Simulation summary

When LaNi2PO (Cmcm) is calculated with PBEsol (remark: without LO-TO splitting), the highest phonon wavenumber at q = 0 (without LO–TO splitting) is 387 1/cm.

When ReSSe (F-43m) is calculated with PBEsol, the average electron effective mass is 0.42 m_0.

When Ti3Ga (Pm-3n) is calculated with PBEsol, the volume per atom is 15.6 A^3/atom. In experiments on Ti3Ga (P63/mmc), the volume is 16.54 Å³/atom (diffraction).

We ran SOGGA on Ba2AuCu2 (R-3m) and found that its E_form is -0.13 eV atom⁻¹.

When zinc-blende BeSe (F-43m) is calculated with SOGGA, the volume per atom is 16.8 A^3/atom.

We ran PET-OMat-S (machine-learned potential) on elpasolite caesium lithium yttrium chloride (Fm-3m) and found that its E_form is -2.32 eV atom⁻¹.

When full-Heusler VRu2Si (under an applied pressure of 7.5 GPa) is calculated with PBEsol (remark: not the ground state; without LO-TO splitting), the highest phonon wavenumber at q = 0 (without LO–TO splitting) is 320 1/cm.

When Y2Ag3 (I4/mmm) is calculated with SevenNet-0 (machine-learned potential) (remark: without LO-TO splitting), the highest phonon wavenumber at q = 0 (without LO–TO splitting) is 140 1/cm.